{"compound": "MnTi2O4", "space_group": "Pnnm", "system": "(120) surface", "method": "DFT (r2SCAN)", "remark": "may be polar", "specific surface energy [J/m2]": 1.37}
{"compound": "antiperovskite PtCu₃N(111) surface", "method": "DFT (r2SCAN)", "vacuum work function [eV]": 5.61}
{"compound": "La₂BC(100) surface", "space_group": "C2/m, #12", "method": "DFT (r2SCAN)", "vacuum work function [eV]": 2.80}
{"compound": "VRu₆Ir₂", "space_group": "Cmcm, #63", "method": "DFT (r2SCAN)", "V/N [Å³ per atom]": 13.6}
{"compound": "YNb₃O₆", "space_group": "P6₃22, #182", "method": "DFT (r2SCAN)", "ρ [g/cm³]": 6.03, "ΔE vs. competing phases [meV atom⁻¹]": -25, "cohesive energy of the solid [eV atom⁻¹]": 7.04}
{"compound": "Be₂PoTe", "space_group": "P-4m2, #115", "method": "DFT (r2SCAN)", "ρ [g/cm³]": 6.16, "ΔE vs. competing phases [meV atom⁻¹]": 5, "cohesive energy of the solid [eV atom⁻¹]": 3.30}
{"compound": "Hf₂PdC", "space_group": "Cmcm, #63", "method": "DFT-PBEsol", "V/N [Å³ per atom]": 15.1}
{"compound": "HgMo₂Te₄", "space_group": "P-3m1, #164", "method": "the study of doping limits (r2SCAN+rVV10, against HSE06's band edges)", "depth of the n-type pinning level below the bottom of the conduction band [eV]": -0.82}
{"compound": "BaY₂Hf₄S₁₂", "space_group": "C2/m, #12", "method": "r2SCAN+rVV10", "shear modulus G [GPa]": 24, "Young modulus [GPa]": 59}
{"compound": "RuIr₂Ga₄Sn(103) surface", "space_group": "P-4n2, #118", "method": "DFT (r2SCAN)", "specific surface energy [J/m2]": 1.37}
{"compound": "AuInSe2", "space_group": "R-3m", "method": "hybrid DFT (HSE06)", "V/N [Å³ per atom]": 27.7}
{"compound": "A15 Mo3Os", "space_group": "Pm-3n", "system": "(321) surface", "method": "DFT (r2SCAN)", "specific surface energy [J/m2]": 3.20}
{"compound": "CsPtIr₂Te₆(0001) surface", "space_group": "P-31m, #162", "system": "sites: 1", "method": "RPA, on RPBE's structures", "remark": "relaxed again to a volume 10% larger than its try's", "ΔE_ads of OOH at the RPA level [eV]": 3.81}
{"compound": "zinc carbonate (ZnCO₃)", "space_group": "P3₁21, #152", "method": "DFT (r2SCAN)", "V/N [Å³ per atom]": 11.3, "measured": "ZnCO3 (R-3c): volume = 9.39 Å³/atom (diffraction)"}
{"compound": "Hf₂Ge₂TeSe", "space_group": "P4mm, #99", "method": "r2SCAN+rVV10", "formation energy [eV atom⁻¹]": -0.92}
{"compound": "Zn₂SnGeN₄", "space_group": "Pc, #7", "method": "r2SCAN+rVV10", "theoretical minimum direct band gap [eV]": 1.27}
{"compound": "La₃Ni₈P₈", "space_group": "P4/mmm, #123", "method": "DFT (r2SCAN)", "ρ [g/cm³]": 6.18, "ΔE vs. competing phases [meV atom⁻¹]": 53, "cohesive energy of the solid [eV atom⁻¹]": 4.91, "total density of states (TDOS) at EF [per eV per atom]": 0.63}
{"compound": "TaPt₄", "space_group": "I4/m, #87", "method": "DFT (r2SCAN)", "ρ [g/cm³]": 20.49, "ΔE vs. competing phases [meV atom⁻¹]": 58, "cohesive energy of the solid [eV atom⁻¹]": 6.73, "total density of states (TDOS) at EF [per eV per atom]": 0.98}
{"compound": "Mn₂Co₅Ir₉", "space_group": "P-6m2, #187", "method": "DFT (r2SCAN)", "bulk modulus B0 [GPa]": 256}
{"compound": "Mg3Zn16AlO(OH)20F19", "space_group": "P1", "system": "(101) surface", "method": "DFT (r2SCAN)", "specific surface energy [J/m2]": 0.70}
{"compound": "TlSc₃(BO₃)₄", "space_group": "R32, #155", "method": "r2SCAN+rVV10", "bulk modulus B0 [GPa]": 161}
{"compound": "Sr₂HfTe₄(010) surface", "space_group": "Pbam, #55", "method": "r2SCAN+rVV10", "specific surface energy [J/m2]": 0.52}
{"compound": "HfNiSi(101) surface", "space_group": "Pnma, #62", "method": "RPBE", "remark": "on (101), C next to Hf, H to Hf and Ni", "DFT-RPBE energy of side-by-side CH₄ dissociation products [eV]": -0.40}
{"compound": "LiCa₁₅In₃₁GeO₆₄", "space_group": "R3m, #160", "method": "DFT (r2SCAN)", "ρ [g/cm³]": 5.51, "ΔE vs. competing phases [meV atom⁻¹]": 37, "cohesive energy of the solid [eV atom⁻¹]": 4.81}
{"compound": "Ge₃₁MoTe₈Se₂₄", "space_group": "Cm, #8", "method": "r2SCAN+rVV10", "magnetic moment per atom [μ_B/atom]": 0.06}
{"compound": "TaPt₂(013) surface", "space_group": "Immm, #71", "method": "DFT (r2SCAN)", "vacuum work function [eV]": 4.99}
{"compound": "Y₂PdGa(10-2) surface", "space_group": "P2₁/m, #11", "method": "DFT (r2SCAN)", "vacuum work function [eV]": 3.13}
{"compound": "ordered Na₀.₄Li₁.₆O", "space_group": "C2/m, #12", "method": "evGW0 from r2SCAN", "minimum vertical QP gap in eigenvalue-only self-consistent GW with fixed W (evGW0) [eV]": 7.06}
{"compound": "K₃BiO₃", "space_group": "I-43m, #217", "method": "BEEF-vdW", "theoretical minimum direct band gap [eV]": 2.98}
{"compound": "Zn₃W₃O₈", "space_group": "R3m, #160", "method": "DFT (r2SCAN)", "shear modulus G [GPa]": 78, "Young modulus [GPa]": 207}
{"compound": "CdZnBe₃S₅", "space_group": "P1, #1", "system": "P dopant on a S site", "method": "r2SCAN+rVV10, against HSE06's band edges", "distance of the deepest charge transition level from the closer band edge [eV]": 1.47, "acceptor ionization energy [eV]": 1.47, "classical capture barrier [eV]": 3.60, "acceptor-related emission peak energy [eV]": 2.34}
{"compound": "NaCaPO4", "space_group": "Pnma", "method": "DFT (r2SCAN)", "theoretical bandgap [eV]": 5.62}